- SnCd2Br6, 2D form: LDA+U calculated VBM–CBM gap 2.46 eV
- 1T-HfS2 (P-3m1), +1% biaxial strain in the (0001) plane: HSE06 calculated VBM–CBM gap 1.67 eV; vs experiment: unstrained HfS2 (P-3m1): band gap = 1.96 eV
- ordered PbS0.75Se0.25 (#166): HSE06 calculated VBM–CBM gap 0.68 eV
- B1 NaI, under uniaxial strain of -4.5% in the [111] direction, other dimensions fixed: PBE+D3 calculated VBM–CBM gap 3.92 eV; vs experiment: unstrained NaI (Fm-3m): band gap = 5.9 eV (300 K, Tl-activated scintillator)
- LiGaS2 (Amm2): HSE06 calculated VBM–CBM gap 3.07 eV; vs experiment: LiGaS2 (orthorhombic Pna21): band gap = 4.15 eV (single crystal, optical absorption)
- ZnCdSi2O6 (#146), -1.5% uniaxial deformation along [1-100]: AM05 calculated VBM–CBM gap 3.06 eV
- Zn2CdMgS4 (#156), (0001) biaxial strain, ε = +0.75%: mBJ calculated VBM–CBM gap 3.20 eV
- GaIn3As3Sb (#38): PW91 calculated VBM–CBM gap 0.00 eV
- SnO2 (#155): r²SCAN+rVV10 calculated VBM–CBM gap 2.55 eV; vs experiment: SnO2 (phase not stated): band gap = 3.5 eV (approximate value, undoped n-type)
- Ga2Tl2SeTe3 (#42): GW (G0W0@PBE) (remark: doubtful: the k-points may have missed a band edge, or a crossing of bands) calculated VBM–CBM gap 0.80 eV
- Al2LuLaO6 (#155): HSE06@PBE calculated VBM–CBM gap 7.06 eV
- Li8GeO6 (#148): HSE06@PBE calculated VBM–CBM gap 5.95 eV
- Cu3TeS3Cl (#160), (0001) biaxial strain, ε = -1.6%: HSE06 calculated VBM–CBM gap 1.91 eV
- ordered Si0.5Ge0.5 (#187), (0001) biaxial strain, ε = -0.8%: PBE0 calculated VBM–CBM gap 1.54 eV; vs experiment: Si0.5Ge0.5 (alloy, amorphous): optical gap = 1.43 eV (film, hydrogenated a-Si,Ge:H, about 50 at.% Ge, magnetron sputtered, Tauc plot)
- Sb2Se2Te (#166): LDA (remark: doubtful: the gap is so narrow that the bands may be crossed or inverted) calculated VBM–CBM gap 0.07 eV
- ScAlO3 (R3m), +2% uniaxial strain along [11-20]: GW (G0W0@PBE) calculated VBM–CBM gap 6.35 eV